First-principles data

Q: What does LDA give for NiAs2 [C2/c] (remark: without LO-TO splitting)?
A: The highest phonon wavenumber at q = 0 (without LO–TO splitting) is 332 cm^-1.

Q: What does PBE0@PBE give for Ca3P2O8 [R-3m, #166]?
A: The calculated E_gap is 8.36 eV.

Q: What does Stillinger-Weber (force field) give for Cd4Hg4S7Se [Pm, #6]?
A: The arithmetic mean of the Voigt and Reuss shear moduli is 31.10 GPa, the aggregate Young's modulus Y (VRH) is 80.07 GPa, the Hill-averaged Poisson ratio is 0.287, the longitudinal wave velocity of the polycrystalline aggregate is 4.044 km s⁻¹, the S-wave velocity of the polycrystalline material is 2.209 km s⁻¹ and the Debye characteristic temperature from elastic data is 249.8 K.

Q: What does mBJ give for SnSi2O6 [C2]?
A: The calculated E_gap is 5.70 eV.

Task: estimate the PBE result for Cs2PdI2F4 [C2/m, #12] (-1.2% biaxial strain in the (010) plane).
Answer: a-axis length 10.75 angstrom, b 7.379 angstrom, lattice constant c 8.714 angstrom, density ρ 4.165 g/cm³, nearest-neighbor distance averaged over all atoms 2.403 angstrom and shortest I–X distance (X in the first shell) 2.858 angstrom

Task: estimate the LDA result for full-Heusler LiIrGa2.
Answer: compression modulus 150 GPa

Task: estimate the PBE result for ordered W0.5Mo0.5 [R-3m, #166] (at 12 GPa).
Answer: calculated E_gap 0.00 eV

Q: What does PBEsol give for Ti6AlSiC4 [P-6m2, #187] (-0.75% biaxial strain in the (0001) plane)?
A: The mean atomic volume is 12.0 Å³/atom.

Q: What does HSEsol give for bronze-phase TiO2?
A: The calculated E_gap is 4.27 eV.
When it is measured, the band gap is 3.15 eV (bronze, TiO2(B)).

Task: estimate the PBE+D3(BJ) result for BiSbSTe2 [R3m, #160] (+1.2% biaxial strain in the (0001) plane).
Answer: mean atomic volume 29.7 Å³/atom

Task: estimate the LDA result for MgZn3O4 [P3m1] (+1.6% uniaxial strain along [1-100]).
Answer: ⟨ε⊥⟩ -0.602 %

Q: What does WC give for Ni2Si [P-62m, #189]?
A: The mean atomic volume is 10.7 Å³/atom.
When Ni2Si (P63/mmc) is measured, the volume is 10.51 Å³/atom (diffraction).

Q: What does revTPSS give for Ba2FeNbO6 [I4/mmm, #139]?
A: The magnetic moment is 0.50 μ_B/atom.

Task: estimate the PBEsol result for SiC [P63mc, #186] (-0.8% biaxial strain in the (0001) plane).
Answer: calculated minimum direct energy gap 2.961 eV
Experimentally, unstrained SiC (cubic, F-43m) has a smallest direct gap of 6.0 eV (300 K).

Task: estimate the MACE-MPA-0 (machine-learned potential) result for TaAu7 [Im-3m, #229] (remark: doubtful: the cell is unstable against strain in DFT).
Answer: second-order elastic constant C11 140.7 GPa, second-order elastic constant C12 151.4 GPa and second-order elastic constant C44 56.13 GPa

Task: estimate the PBEsol result for Hf3MoC4 [R-3m, #166] (+1.5% biaxial strain in the (0001) plane).
Answer: mean atomic volume 11.9 Å³/atom

Q: What does PBEsol0 give for ordered Al0.75Ga0.25Sb [P-43m, #215]?
A: The calculated E_gap is 1.87 eV.

Task: estimate the MACE-MPA-0 (machine-learned potential) result for CdSnSTe [R3m, #160].
Answer: mean atomic volume 27.1 Å³/atom

Task: estimate the SevenNet-0 (machine-learned potential) result for cubic SrHfO3 [Pm-3m, #221] (-0.8% uniaxial strain along [110]).
Answer: E_strain 0.641 meV/atom and σ (uniaxial, tension positive) -1.805 GPa

Q: What does PBEsol give for HfNb3O8 [Immm] (+3.6% biaxial strain in the (010) plane, other dimensions held)?
A: The calculated E_gap is 0.00 eV.

Task: estimate the PBE result for Sr2VTaO6 [P4/mmm, #123].
Answer: formation energy per atom -2.84 eV atom⁻¹

Task: estimate the PBE result for BaCaBi2Sb2 [Cm].
Answer: near-Fermi-level density of states (DOS, window half-width ≈ 0.2 eV) 0.494 states/eV per atom

Task: estimate the rSCAN result for a sheet of GaSe (on the lattice of GaTe).
Answer: ionization potential 5.94 eV

Task: estimate the optB88-vdW result for CaScBiTe2Se2 [P2/m, #10] (remark: doubtful).
Answer: electron effective mass m* 0.50 mₑ

Task: estimate the HSE06 result for Sc2Ge2Te5 [P-3m1, #164].
Answer: calculated E_gap 1.02 eV

Q: What does SevenNet-l3i5+D3(BJ) (machine-learned potential) give for HfSSe [P21/m, #11] (-1.6% uniaxial strain along [001])?
A: The lowest q = 0 optical phonon frequency ν_opt (minus sign if imaginary) is 61.39 cm^-1.

Q: What does PBE give for Ni9Sn2Sb [I4/mmm, #139]?
A: The formation energy per atom is -0.16 eV atom⁻¹.

Task: estimate the PBE+D3 result for CeAsS [P4/nmm, #129].
Answer: near-Fermi-level density of states (DOS, window half-width ≈ 0.2 eV) 1.854 states/eV per atom, DOS spin polarization near EF 82.56 % and maximum local spin moment 0.586 μ_B

Task: estimate the r2SCAN result for a free-standing 2D crystal of AlGa5Se6 (+1.5% biaxial strain in its plane) (remark: doubtful).
Answer: CBM depth below vacuum 3.91 eV

Task: estimate the PBEsol result for 4H-ZnS [P63mc] (started as P63mc (form 1)).
Answer: mean atomic volume 19.2 Å³/atom
Experimentally, ZnS (P63mc) has a volume of 19.81 Å³/atom (4-layer polytype, diffraction).

Q: What does PBEsol give for LaTaN2O [Fmmm] (+1% uniaxial strain along [010])?
A: The calculated minimum direct energy gap is 0.761 eV.
In experiments on unstrained LaTaN2O (alloy, Imma), the band gap is 2.0 eV (optical measurement).

Task: estimate the B3LYP result for orthorhombic ZnGeN2 [Pna21, #33].
Answer: calculated minimum direct energy gap 3.371 eV
Experiment gives it a band gap of 3.4 eV (vapor-liquid-solid grown, photoluminescence).